{"formula": "orthorhombic InAsS3", "sg": "Cmc2_1", "xc": "vdW-DF-cx", "volume per atom [Å³/atom]": 21.5}
{"formula": "orthorhombic Sc3RuBr4", "sg": "Pnma", "xc": "r2SCAN+rVV10", "volume per atom [Å³/atom]": 25.7}
{"formula": "tetragonal Sc3Ga4Al7", "sg": "P4/mmm", "xc": "r²SCAN", "volume per atom [Å³/atom]": 17.4}
{"formula": "trigonal CsLi17Nb18O36", "sg": "P-3", "xc": "r²SCAN", "volume per atom [Å³/atom]": 10.3}
{"formula": "orthorhombic YSi (yttrium monosilicide)", "sg": "Cmcm", "xc": "r²SCAN", "volume per atom [Å³/atom]": 21.8}
{"formula": "Li2CuSb", "sg": "F-43m", "xc": "HSE06", "volume per atom [Å³/atom]": 15.8}
{"formula": "ScVTe2", "sg": "P-3m1", "xc": "r2SCAN+rVV10", "volume per atom [Å³/atom]": 24.0}
{"formula": "L10 MnGa", "xc": "OFR2", "volume per atom [Å³/atom]": 13.0}
{"formula": "double hexagonal close-packed lanthanum", "xc": "r2SCAN+rVV10", "volume per atom [Å³/atom]": 36.0, "measured": "volume = 37.42 Å³/atom (diffraction)"}
{"formula": "monoclinic KAgSc2V4O14", "sg": "P2", "xc": "HSE06", "volume per atom [Å³/atom]": 14.1}
{"formula": "HfZr3N", "sg": "Pmn21", "xc": "r²SCAN", "volume per atom [Å³/atom]": 19.2}
{"formula": "KNa2PO4", "sg": "I-42m", "xc": "r²SCAN", "volume per atom [Å³/atom]": 13.8}
{"formula": "monoclinic Mg5HfNb5BO21", "sg": "Cc", "xc": "r2SCANh", "volume per atom [Å³/atom]": 12.9}
{"formula": "trigonal Co5(TeO6)(TeO3)2", "sg": "P3", "xc": "r2SCAN+U+rVV10", "volume per atom [Å³/atom]": 12.7}
{"formula": "tetragonal GeSi", "sg": "I-4m2", "xc": "r²SCAN", "volume per atom [Å³/atom]": 21.4}
{"formula": "Sr4CaO5", "sg": "C2/m", "xc": "r²SCAN", "volume per atom [Å³/atom]": 16.5}
{"formula": "K3NaCu4Se4", "sg": "P-3m1", "xc": "optB86b-vdW", "volume per atom [Å³/atom]": 22.9}
{"formula": "trigonal Sc2Hf6N9", "sg": "P-31m", "xc": "r²SCAN", "volume per atom [Å³/atom]": 12.2}
{"formula": "monoclinic Sc2Te3 (scandium(III) telluride)", "sg": "P2/m", "case": "NSP calculation", "xc": "r2SCAN+rVV10", "volume per atom [Å³/atom]": 29.9, "measured": "Sc2Te3 (Fddd): volume = 29.41 Å³/atom (298 K, diffraction)"}
{"formula": "orthorhombic Ti2V3CrB2C4", "sg": "Amm2", "xc": "r²SCAN", "volume per atom [Å³/atom]": 9.3}
{"formula": "hexagonal Zn2B9N9", "sg": "P-62m", "case": "NSP calculation", "xc": "r²SCAN", "volume per atom [Å³/atom]": 11.0}
{"formula": "tetragonal LaSmO2I2", "sg": "P4mm", "xc": "r2SCANh", "volume per atom [Å³/atom]": 26.4}
{"formula": "epsilon-ditungsten carbide", "xc": "r²SCAN", "volume per atom [Å³/atom]": 12.5}
{"formula": "trigonal LiTa2S6", "sg": "P-31m", "xc": "r2SCAN+D4", "volume per atom [Å³/atom]": 20.0}
{"formula": "tetragonal Cs2Ba4CuZn4Ge4Si25", "sg": "I-4", "xc": "r²SCAN", "volume per atom [Å³/atom]": 21.7}
{"formula": "tetragonal Mg2FeIr5B2", "sg": "P4/mbm", "xc": "r²SCAN", "volume per atom [Å³/atom]": 12.8}
{"formula": "B3AsP2", "sg": "Cc", "xc": "HSE06+D3", "volume per atom [Å³/atom]": 11.9}
{"formula": "tetragonal Ca15OsO16", "sg": "P4/mmm", "xc": "r²SCAN", "volume per atom [Å³/atom]": 13.4}
{"formula": "monoclinic Lu5CdSc5SiO18", "sg": "Pc", "xc": "r²SCAN", "volume per atom [Å³/atom]": 12.6}
{"formula": "rhombohedral Y6MoH6O6", "sg": "R-3", "xc": "r2SCAN+rVV10", "volume per atom [Å³/atom]": 13.2}
{"formula": "orthorhombic Ti10Cd2PbB16", "sg": "Immm", "xc": "r²SCAN", "volume per atom [Å³/atom]": 10.8}
{"formula": "trigonal Zr30BeIn4CBi18", "sg": "P31m", "xc": "r²SCAN", "volume per atom [Å³/atom]": 22.6}